DFT results

compound & symmetry & system & functional & remark & result \\
\hline
Sc3Ni2Si3 & Cmcm & - & GGA-PBEsol & - & net magnetization 0.00 μB/atom \\
Bi3InO18Si6 & P3 & - & r²SCANh & - & computed electronic band gap 4.08 eV \\
KNaTe & Pnma & - & DD-r²SCANH with spin-orbit coupling & - & computed electronic band gap 3.67 eV \\
NaC2N3 & P21/c & - & r²SCAN & - & computed electronic band gap 3.93 eV \\
Gd3NCl6 & P-1 & - & PBEsol ΔSCF, scaled to measurement & - & est. first 4f-to-5d transition energy of Ce(III) in absorption 3.18 eV \\
IrO2 & P42/mnm & (110) surface, sites: 1 & RPA, on RPBE's structures & - & RPA adsorption energy of H -1.31 eV \\
Li2CaSiO4 & I-42m & - & r²SCAN & - & D_calc 2.97 g/cm^3; decomposition energy (negative if stable) -19 meV per atom; cohesive energy of the solid 5.57 eV/atom \\
Mg15AuHf8O32 & P1 & - & r²SCAN & - & bulk modulus 139 GPa \\
Ga2Sb2Y5(100) slab & Cmce & - & r²SCAN & - & vacuum work function 4.15 eV \\
ordered Mg0.75Zn0.25Te(110) slab & Pmn2_1 & - & r²SCAN+rVV10 & - & surface energy 0.42 J/m^2 \\
F6FeMg2 & P4_2/mnm & - & r²SCAN+U & the magnetic order is undecided & largest atom-resolved magnetic moment 3.48 μ_B; saturation magnetisation μ_0M_s 0.46 T; magnetic energy difference ΔE = E_other − EFM (lowest-energy other order) 0.0 meV per magnetic atom \\
L10 PdZn & P4/mmm & - & r²SCAN & - & computed electronic band gap 0.00 eV \\
CsBa2As5 & Cmc21 & - & r²SCAN+rVV10 & - & volume 31.4 Å³/atom \\
LaPdSb2 & P4/nmm & neutral Sb-site vacancy, Sb-rich chemical potentials & r²SCAN & - & formation enthalpy 1.23 eV \\
BaLaCuS3 & Pnma & (101) surface & the study of adsorption in HSE06+D4 (starting from r²SCAN's structures) & - & E_ads of CO (HSE06+D4) -0.65 eV \\
Hg2NiTeO6 & R-3 & - & r²SCAN & - & volume 11.8 Å³/atom \\
LiSnCl3 (lithium trichlorostannate) & R-3 & - & r²SCAN+rVV10 & - & bulk modulus 20 GPa \\
MgN5Ti4(101) slab & C2/m & - & r²SCAN & - & r2SCAN-calculated energy of nondissociative adsorption of H2 -0.09 eV \\
InRh2Sc6 & Immm & - & r²SCAN & - & formation energy per atom -0.63 eV/atom \\
TbBr & R-3m & - & r²SCAN+rVV10 & - & formation energy per atom -1.46 eV/atom \\
LaMn6Ge6 & Cmmm & - & r²SCAN & - & formation energy per atom -0.24 eV/atom \\
Ba4O25Si4Ti6 & C2/m & - & r²SCAN+U & - & largest atom-resolved magnetic moment 1.04 μ_B; saturation magnetisation μ_0M_s 0.05 T; magnitude of the spin polarization at the Fermi level 100 %; magnetic energy difference ΔE = E_other − EFM (lowest-energy other order) 12 meV per magnetic atom \\
Ge5Te6 & C2/m & - & r²SCAN & - & volume 27.5 Å³/atom \\
AlNO2Zn2 & Cmc2_1 & carriers: holes & HSE & - & HSE06 hole effective mass along the lightest direction 0.55 mₑ; HSE06-calculated hole mass mh along the highest-mass direction 4.70 mₑ; assured DOS mass md* for holes from HSE06 2.32 mₑ; p-type Fermi surface complexity factor calculated with the HSE06 hybrid functional 2.4; assured HSE06 complexity factor for holes 2.4; smallest HSE06-calculated vertical energy distance from the hole band to the next band near the VB edge 0.00 eV \\